## Te3As4 (R-3m), -3% uniaxial strain along [0001]
BEEF-vdW results
remark: doubtful: the k-mesh, or the interpolation on it, may be too coarse
DOS near EF (about ±0.4 eV): 0.193 states/eV per atom

## Sr4Au6AlGa (Fmm2)
DFT-HSE06 results
DOS near EF (about ±0.4 eV): 0.462 states/eV per atom

## ScCo2Sn (P4/mmm), P4/mmm order with 33% unlike pairs
HSE12s results
DOS near EF (about ±0.4 eV): 0.400 states/eV per atom
spin polarisation in the vicinity of the Fermi level: -45.18 %
largest local magnetic moment (spin contribution): 1.774 μ_B
measured: ScCo2Sn (Fm-3m): ordered moment 0.55 μB (for Co, magnetization at 5 K)

## Pt9AuSn2 (P4/mmm), +2% biaxial strain in the (001) plane
DFT-r2SCAN results
DOS near EF (about ±0.4 eV): 0.782 states/eV per atom
average of the two in-plane principal stresses (tension taken as positive): 3.054 GPa

## MgTiRh4Zn2 (I-4m2)
DFT-HSE06 results
DOS near EF (about ±0.4 eV): 0.303 states/eV per atom

## CoNi3Si8 (Cmmm)
DFT-PBEsol results
DOS near EF (about ±0.4 eV): 0.204 states/eV per atom

## HfFe6Ge6 (P6/mmm), -1.6% biaxial strain in the (10-10) plane
DFT-PBEsol results
DOS near EF (about ±0.4 eV): 0.956 states/eV per atom
spin polarisation in the vicinity of the Fermi level: -42.03 %
largest local magnetic moment (spin contribution): 1.309 μ_B
average of the two in-plane principal stresses (tension taken as positive): -5.742 GPa
measured: unstrained HfFe6Ge6 (P6/mmm): ordered moment 1.9 μB (for Fe, powder neutron diffraction at low temperature)

## BaCdCu4O6 (Pmm2)
PBEsol+U results
DOS near EF (about ±0.4 eV): 0.294 states/eV per atom